Simulation summary

Hf5Ti2C7 (space group P-1), neutral carbon self-interstitial, supercell of 42 atoms; HSEsol; density of states N(E) averaged over approximately E_F ± 0.4 eV 0.118 states/eV per atom
Ba2ZrSnO6 (space group Fm-3m), substitutional gallium on the tin site, on 1 of 4 sublattice sites; SOGGA; theoretical largest E_g near the Fermi energy 4.232 eV; theoretical HOMO-LUMO energy gap ΔE_HL 0.000 eV [expt.: undoped BaZr0.5Sn0.5O3 (alloy, Pm-3m): band gap = 4.2 eV (UV-vis diffuse reflectance at room temperature)]
Mg4RhCu3 (space group P4/mmm), neutral magnesium-on-copper antisite defect (site 3 of 3), supercell of 32 atoms; vdW-DF2; density of states N(E) averaged over approximately E_F ± 0.4 eV 0.394 states/eV per atom
Cs2TlH3F6 (space group C2/m); DFT-r2SCAN; cell volume per atom 21.8 Å³/atom
YbIr2 (space group Fd-3m), neutral iridium-site vacancy, supercell of 24 atoms; DFT-r2SCAN; mean radial displacement of the defect's first coordination shell (positive outward) 0.025 Å; maximum atomic displacement in the host lattice 0.070 Å
Sr2V2O7 (space group P-1), neutral strontium self-interstitial, 44-site supercell, all Δμ = 0 relative to the elemental phases; r2SCAN+D3(BJ) (remark: doubtful: it includes the strain energy of another functional's geometry); defect formation enthalpy ΔH_f -0.96 eV
Sr2CN2F2 (space group P-3m1), (11-20) surface, 10.0 Å film; r2SCAN+D4; E_vac − E_CBM 0.77 eV
Pb4SnS4Se (space group C2), substitutional indium on the tin site, on 1 of 5 sublattice sites; DFT-PBEsol (remark: doubtful: it relaxed to a cell whose proportions differ from the given one's by over 8%); substitution energy 0.22 eV
YScAl2N4 (space group R3m), (11-20) face, thickness t = 7.8 Å; DFT-r2SCAN; E_vac − E_CBM 2.22 eV
Ca4NBiSe (space group Cmcm), neutral bismuth-on-selenium antisite defect, 28-site supercell, all Δμ = 0 relative to the elemental phases; PET-MAD-S 1.6+D3(BJ) (machine-learned potential); defect formation enthalpy ΔH_f 2.21 eV
Sc4ZrZn (space group P4/mmm), (110) surface, 4.5 Å film; DFT-r2SCAN; density of states N(E) averaged over approximately E_F ± 0.2 eV 1.308 states/eV per atom
Cu2ZnSnS4 (space group Pmn21), substitutional indium on the zinc site, on 1 of 4 sublattice sites; TASK; theoretical largest E_g near the Fermi energy 0.474 eV; theoretical HOMO-LUMO energy gap ΔE_HL 0.000 eV
Zn3V2O8 (space group Cmce); PBE0; theoretical largest E_g near the Fermi energy 5.286 eV; theoretical HOMO-LUMO energy gap ΔE_HL 5.286 eV [expt.: band gap = 2.96 eV (powder, UV-vis absorption edge with integrating sphere)]
Fe2Ga2S5 (space group P63/mmc), sheet, 1 layer; DFT (LDA) (remark: not the ground state); electron work function 4.28 eV
NiCu (space group R-3m), (10-11) face, thickness t = 8.5 Å; DFT-r2SCAN; density of states N(E) averaged over approximately E_F ± 0.2 eV 0.743 states/eV per atom; spin polarization P close to the Fermi level -56.23 %; largest on-site spin moment 0.852 μB
YLuNi2In4 (space group Amm2); DFT-PBEsol; cell volume per atom 19.7 Å³/atom
Ca6SnO8 (space group Fm-3m), Ga substituting for Sn, 1 in 4; DFT-r2SCAN; unit-cell parameter a 9.526 Å; average distance from the dopant site to its 6 nearest neighbors 2.049 Å; change in average atomic volume -0.709 %
ZrRu2Si2 (space group I4/mmm); DFT-HSE06; bulk modulus B 211 GPa
ordered Ta1.5Nb0.5O5 (space group P1), neutral tantalum-site vacancy (site 1 of 3), supercell of 28 atoms; DD-RSH-CAM; theoretical largest E_g near the Fermi energy 4.775 eV; theoretical HOMO-LUMO energy gap ΔE_HL 4.775 eV; total magnetization of the cell 1 μB; largest on-site spin moment 0.516 μB
HgZn4S4Se (space group Cm), neutral Zn vacancy (site 4 of 4), 30-atom cell; DFT-r2SCAN (remark: doubtful: the moment doesn't fit the electron count, so bands are partly filled on this k-mesh); total magnetization of the cell 1.556 μB; largest on-site spin moment 0.231 μB
Cs2Li3At5 (space group C2/m), (010) surface, 4.8 Å film; DFT-PBEsol; surface energy per unit area 0.11 J/m2
LaCo2B2 (space group I4/mmm); TPSS; density of states N(E) averaged over approximately E_F ± 0.4 eV 0.441 states/eV per atom
ZrNi4Ag (space group F-43m), neutral zirconium-site vacancy, supercell of 24 atoms; MS0; density of states N(E) averaged over approximately E_F ± 0.4 eV 0.735 states/eV per atom; spin polarization P close to the Fermi level -29.99 %; total magnetization of the cell 5.44 μB; largest on-site spin moment 0.406 μB
Ta2Fe3Co (space group R-3m), neutral oxygen interstitial, supercell of 24 atoms; DFT-r2SCAN; density of states N(E) averaged over approximately E_F ± 0.4 eV 1.005 states/eV per atom; spin polarization P close to the Fermi level 1.41 %; total magnetization of the cell 30.24 μB; largest on-site spin moment 2.528 μB
zinc-blende BP (space group F-43m), (110) face, thickness t = 14.4 Å; DFT (LDA); E_vac − E_VBM 5.69 eV
Hf2Rh2In (space group P4/mbm); PET-MAD-S 1.6 (machine-learned potential) (remark: without LO-TO splitting); highest phonon wavenumber at q = 0 (without LO–TO splitting) 218 1/cm
RhNi5Cu6 (space group P2/m), Fe substituting for Ni (next to 8 Cu and 4 Ni), 1 in 10; DFT (LDA); density of states N(E) averaged over approximately E_F ± 0.4 eV 1.273 states/eV per atom; spin polarization P close to the Fermi level -23.67 %; total magnetization of the cell 6.011 μB; largest on-site spin moment 2.920 μB
ordered Hf0.75Ti0.25Al2 (space group R3m), substitutional zirconium on the titanium site, on 1 of 4 sublattice sites; r2SCAN+D3(BJ)+SOC; density of states N(E) averaged over approximately E_F ± 0.4 eV 0.348 states/eV per atom
TbNiAl2 (space group Cmcm); PBEsol+U+SOC; theoretical E_g 0.00 eV
Nb2W2Mo (space group Fmm2), (010) surface, 9.0 Å film; DFT-PBEsol; electron work function 4.69 eV
Ba3Ag2Sn2, (001)-cut slab, film thickness ~8 Å, plane indexed on the ordered lattice, Pb replacing the outermost Sn atoms; DFT-PBEsol; theoretical E_g 0.00 eV
TaSn3S4Se4 (space group P2/m), neutral sulfur-site vacancy (next to 3 Sn), supercell of 24 atoms; DFT-r2SCAN; density of states N(E) averaged over approximately E_F ± 0.4 eV 0.272 states/eV per atom